SOGGA run on Bi3Sc2Sb3S12 (R3) finished: conduction-band effective mass = 0.58 m₀
PET-OMAD-S (machine-learned potential) run on AlCuPt2 (P4/mmm) (remark: without LO-TO splitting) finished: top zone-centre optical mode = 260 cm^-1
HSE06 hybrid DFT run on PtSi2 (Fm-3m) finished: N(E) within ~0.2 eV of E_F = 0.188 states/eV per atom, mean Fermi velocity ⟨v_F⟩ = 8.715 10⁵ m/s
PET-OMat-S (machine-learned potential) run on Co4Pd3Ni (C222) finished: Hill shear modulus = 66.60 GPa, Young's modulus E in the Hill approximation = 173.7 GPa, ν (Hill average) = 0.304, longitudinal sound velocity v_l (polycrystalline) = 4.855 km s⁻¹, polycrystalline shear wave velocity = 2.576 km s⁻¹, Debye temperature Θ_D from the average sound velocity = 367.4 K
DFT (PBEsol) run on Au2MoMg (P4/mmm), keeping the MgMoIr2 lattice finished: c-axis resistivity–mean free path product = 24.32 10⁻¹⁶ Ω m²
MS2 run on AgPtSc2 (P4/mmm) (remark: doubtful) finished: N(E) within ~0.2 eV of E_F = 0.621 states/eV per atom
PBEsol+DMFT run on WC-type molybdenum phosphide finished: largest lasting magnetic moment of any d shell in the paramagnetic regime = 0.118 μB, largest instantaneous d-electron local moment = 1.716 μB, quasi-particle mass in units of the bare band mass = 1.091
HSE06 hybrid DFT run on MgGa2O4 (R3m) finished: computed minimum direct band gap = 4.366 eV
DFT (PBEsol) run on Ag3AuLa2 (Pmm2), pressure: 1 GPa finished: lowest optical-branch frequency at the BZ center (negative for an imaginary mode) = 55.17 cm^-1
r2SCAN+rVV10 run on TaAl3O7 (C222_1) finished: E_form = -2.87 eV atom⁻¹
MACE-MPA-0 (machine-learned potential) run on Al2CuNiPt2Ti2 (P-4m2) finished: E_form = -0.76 eV atom⁻¹
r2SCAN meta-GGA run on Co3Si2 (R-3m) finished: N(E) within ~0.2 eV of E_F = 0.609 states/eV per atom, DOS spin polarization near E_F = -57.48 %, maximum atom-resolved spin moment = 0.610 μB
PET-OMAD-S (machine-learned potential) run on CrMoW2 (Fm-3m) (remark: without LO-TO splitting) finished: top zone-centre optical mode = 259 cm^-1
DFT (PBEsol) run on ordered Sn0.5Ge0.5 (P-3m1), pressure: 2 GPa finished: N(E) within ~0.2 eV of E_F = 0.242 states/eV per atom, mean Fermi velocity ⟨v_F⟩ = 4.742 10⁵ m/s, direction-averaged ω_p = 2.840 eV, intraband plasma frequency ω_p (E ∥ ab) = 3.131 eV, intraband plasma frequency ω_p (E ∥ c) = 2.146 eV, ρ_0λ averaged over transport directions = 36.76 10⁻¹⁶ Ω m²
DFT (PBEsol) run on ordered NbAs0.5P0.5 (Pc) finished: Hill shear modulus = 106.1 GPa, Young's modulus E in the Hill approximation = 268.2 GPa, ν (Hill average) = 0.264, longitudinal sound velocity v_l (polycrystalline) = 6.682 km s⁻¹, polycrystalline shear wave velocity = 3.785 km s⁻¹, Debye temperature Θ_D from the average sound velocity = 493.7 K
HSE06 hybrid DFT run on wurtzite indium phosphide (P6_3mc), uniaxial strain ∥ [1-100]: -0.75% finished: computed minimum direct band gap = 1.454 eV, E(ε) − E(0) = 0.481 meV atom⁻¹, σ (uniaxial, tension positive) = -0.729 GPa; vs measured: InP (P63mc): band gap = 1.42 eV (nanostructure, 300 K, photoluminescence)